Simulation summary

r2SCAN+rVV10 predicts that alpha-MoO3 in Pnma has a V/N of 12 Å^3/atom. When MoO3 (Pnma) is measured, the volume is 12.68 Å³/atom (diffraction).
EAM (force field) gives NiCo₂AgAl₂ in No. 115 (remark: doubtful: it relaxed to a cell whose proportions differ from the given one's by over 8%) a V/N of 16 Å^3/atom.
PBE predicts that SnSiO₄ in No. 3 (+1.5% [010] uniaxial strain) has a V/N of 16 Å^3/atom.
GFN1-xTB (tight binding) gives Si₄Ge₃C in No. 215 (-1.5% biaxial strain parallel to (001)) a V/N of 19 Å^3/atom.
LDA gives GeSb2S2Te2 in R3m (+3% biaxial strain in the (0001) plane) a V/N of 26 Å^3/atom.
PBE gives zinc-blende InP in F-43m a V/N of 26 Å^3/atom. Measurements on it find a volume of 25.03 Å³/atom (diffraction).
PET-OMat-S (machine-learned potential) gives Sn₃Se₄Te₂ in No. 12 (at 1.5 GPa) a V/N of 27 Å^3/atom.
SevenNet-0 (machine-learned potential) gives SnPbHf₂O₆ in No. 38 a V/N of 15 Å^3/atom.
SevenNet-0 (machine-learned potential) predicts that WGe₂SiO₈ in No. 143 has a V/N of 21 Å^3/atom.
PBE+U gives Mg₂Cr₂Zr₂O₉ in No. 165 a V/N of 11 Å^3/atom.
r2SCAN predicts that stannite copper iron tin sulfide has a V/N of 20 Å^3/atom. Experiment gives it a volume of 19.91 Å³/atom (diffraction).
PBE+D3(BJ) predicts that SnSSe in No. 10 (+1% [001] uniaxial strain) has a V/N of 24 Å^3/atom.